{"formula": "Mo2RuNi", "sg": "No. 47", "xc": "PBEsol", "volume [Å³ per atom]": 13.6}
{"formula": "ScIn2Te2S2", "sg": "No. 8", "xc": "HISS", "volume [Å³ per atom]": 27.0}
{"formula": "KCdSb", "sg": "P4/nmm", "xc": "PBEsol", "volume [Å³ per atom]": 31.1}
{"formula": "SnGe3C2", "sg": "No. 156", "case": "-1.6% biaxial strain in the (0001) plane", "xc": "PBEsol", "volume [Å³ per atom]": 16.4}
{"formula": "Zr4N", "sg": "No. 221", "xc": "PET-OMat-S (machine-learned potential)", "volume [Å³ per atom]": 19.0}
{"formula": "WN2", "sg": "No. 227", "case": "+3.6% biaxial strain in the (001) plane", "xc": "MS1", "volume [Å³ per atom]": 26.3, "measured": "unstrained WN2 (R-3m): volume 13.18 Å³/atom (diffraction)"}
{"formula": "AgGaZn5", "sg": "No. 123", "xc": "MACE-MPA-0 (machine-learned potential)", "volume [Å³ per atom]": 17.0}
{"formula": "Cs2NaInH6", "sg": "Fm-3m", "case": "at 4.5 GPa", "xc": "r2SCAN", "volume [Å³ per atom]": 15.1}
{"formula": "B20 PtAl", "sg": "No. 198", "case": "+0.8% biaxial strain in the (111) plane", "xc": "PBEsol", "volume [Å³ per atom]": 14.5}
{"formula": "InGaP2", "sg": "Cmmm", "case": "at 1.5 GPa", "xc": "LDA", "volume [Å³ per atom]": 23.0}
{"formula": "CaPdAgGa", "sg": "No. 160", "xc": "r2SCAN", "volume [Å³ per atom]": 20.9}
{"formula": "WTi2TaC4", "sg": "R3m", "xc": "r2SCAN", "volume [Å³ per atom]": 10.4}
{"formula": "YPt2Ge2", "sg": "No. 139", "xc": "r2SCAN", "volume [Å³ per atom]": 18.5}
{"formula": "Lu2GeMoO8", "sg": "No. 82", "xc": "r2SCAN", "volume [Å³ per atom]": 11.4}
{"formula": "Hf2S3Se", "sg": "No. 6", "case": "-2.25% biaxial strain in the (100) plane", "xc": "rVV10", "volume [Å³ per atom]": 22.8}
{"formula": "Z-phase TaCrN", "case": "+1% biaxial strain in the (100) plane", "xc": "MACE-MPA-0 (machine-learned potential)", "volume [Å³ per atom]": 11.3}